Computed values

| formula | space group | case | method | remark | result | experiment |
|---|---|---|---|---|---|---|
| Tc2Si | I4/mmm | - | isotropic Eliashberg theory in r2SCAN | - | superconducting temperature by isotropic Eliashberg theory in r2SCAN, with any correction for spin-orbit coupling 1.0 K | - |
| AsSeS | C2/m, no. 12 | - | r2SCAN+rVV10 | - | density 4.54 g/cm³; energy above competing phases 110 meV/atom; cohesive energy 2.98 eV/atom | - |
| BaCd | Cmcm, no. 63 | - | r2SCAN+rVV10 | - | plasma frequency along a 3.23 eV; plasma frequency along b 2.26 eV; plasma frequency along c 2.98 eV; highest plasma frequency of any direction 3.23 eV | - |
| Sc3MgAu4(11-20) surface | R-3m, no. 166 | - | r2SCAN+rVV10 | - | surface energy 1.39 J/m² | - |
| Ti2VC3 | Immm, no. 71 | - | r2SCAN | - | resistivity at 300 K of a square wire 8 nm wide in r2SCAN 32.8 μΩ cm | - |
| ilmenite-type ZnTiO3 | R-3 | - | r2SCAN+rVV10 | - | bulk modulus 200 GPa | - |
| Th5CoSb3 | P63/mcm, no. 193 | - | r2SCAN+rVV10 | the magnetic order is undecided | net moment 0.00 μB per atom | - |
| HfZr2N | C2221 | - | r2SCAN | - | volume 18.0 Å³ per atom | - |
| BaPdGe | P213 | - | r2SCAN, from the Fermi surface | - | mean plasma frequency 2.15 eV | - |
| BeB2C2 | Pmmn, no. 59 | - | HSE06 | - | theoretical least direct gap 1.66 eV; density 2.35 g/cm³; energy above competing phases 30 meV/atom | - |
| NaCl-type InP | - | - | anisotropic Eliashberg theory in r2SCAN | - | superconducting temperature by anisotropic Eliashberg theory in r2SCAN, with any correction for spin-orbit coupling 14.0 K | - |
| Sc3TaN4 | P63/mmc, no. 194 | - | r2SCAN | - | shear modulus 190 GPa; Young's modulus 455 GPa | - |
| In2GeS4 | C2/m, no. 12 | - | HSE06 | - | least vertical distance from the electrons' band to the next, near its edge, in HSE06, up to 5 eV 0.97 eV; mean mass of the heavier carrier in HSE06 0.427 mₑ | - |
| C-type La2O3 | - | - | HSE06 | - | theoretical band gap 4.93 eV | La2O3 (C-form, Ia-3): optical gap 5.6 eV (film, onset of strong absorption, UV absorption edge) |
| Al6Ge5 | R-3c, no. 167 | - | r2SCAN | - | lattice thermal conductivity in its best direction at 300 K by the Boltzmann equation in r2SCAN 7.02 W/(m K) | - |
| TiTaSe | P4/nmm | - | vdW-DF-cx | - | density 9.51 g/cm³; energy above competing phases 42 meV/atom; states at Fermi level 0.58 per eV per atom | - |
| RhSbTe | P213, no. 198 | temperature: 600, bands: hse06, doping: 19 | Boltzmann transport at a constant relaxation time (r2SCAN's bands fitted to HSE06's, with spin-orbit coupling) | - | Seebeck coefficient with 10¹⁹ holes per cm³ at 600 K from the bands alone 449 μV/K; conductivity mass with 10¹⁹ holes per cm³ at 600 K 0.32 mₑ; complexity factor with 10¹⁹ holes per cm³ at 600 K 11.4; peak power factor with holes at 600 K for 10 fs 77.2 μW/(cm K²); peak power factor with holes at 600 K for 10 fs along the best axis 77.2 μW/(cm K²); ratio of the best axis's peak power factor with holes at 600 K to the worst axis's at that doping 1.0 | - |
| Ti3GeO | Cmcm | - | r2SCAN | - | bulk modulus 176 GPa | - |
| AgAsO2 | C2, no. 5 | - | r2SCAN | - | shear modulus 17 GPa; Young's modulus 45 GPa | - |
| 3R-ZnIn2S4 | - | - | derived from AMSET without the carriers' screening of phonons (r2SCAN's bands fitted to HSE06's, with spin-orbit coupling), and from the phonons' Boltzmann equation (r2SCAN+rVV10) | - | peak figure of merit with electrons at 600 K for the lattice scaled from 300 K 0.091 | - |
| YTa2Os3 | P4/mmm, no. 123 | - | r2SCAN | - | shear modulus 107 GPa; Young's modulus 275 GPa | - |
| Hf4Se | I-42d | - | r2SCAN | - | bulk modulus 121 GPa | - |
| Hf3P | P42/n, no. 86 | - | r2SCAN, for the best-conducting or the mean polarisation | above a zero of ε1 at 0.96 eV that is too damped to count | energy of the lowest plasmon for the best-conducting or the mean polarisation 19.19 eV | - |
| CuGeAsTe | Pca21 | - | HSE06 | - | net moment 0.00 μB per atom | - |
| Ca3SnSe4 | P4/mmm, no. 123 | - | phonons at Γ and the response to a field (r2SCAN) | - | polar phonon's effective energy 19 meV | - |
| perovskite YbMnO3 | - | - | r2SCAN+U | the magnetic order is undecided | largest atomic moment 3.30 μB; magnetisation 0.64 T; size of the spin polarisation at Fermi level 100 %; lead of parallel spins over the best other order -10 meV per magnetic atom | YbMnO3 (hexagonal manganite, P63cm): ordered moment 3.41 μB (single crystal, for Mn, 13 K, single-crystal neutron diffraction) |
| CuMg2InS4 | Pmn21, no. 31 | - | r2SCAN | - | shear modulus 23 GPa; Young's modulus 61 GPa | - |
| Zr5Al3N | P63/mcm | - | r2SCAN | - | energy of formation -0.80 eV per atom | - |
| ZrGe(211) surface | Pnma, no. 62 | - | r2SCAN | - | work function 3.78 eV | - |
| Bi10Te3 | R-3m | - | HSE06+D3 | - | share of the heat-carrying phonons' scattering that is by four-phonon collisions at 300 K by the Boltzmann equation in HSE06 15.9 %; free path beyond which half of the heat is carried at 300 K by the Boltzmann equation in HSE06 22.5 nm | - |
| Ba5Nb3O13 | P63/m | - | r2SCAN | - | bulk modulus 58 GPa | - |
| BaAg2Sn2(102) surface | I4/mmm, no. 139 | - | r2SCAN | - | surface energy 0.67 J/m² | - |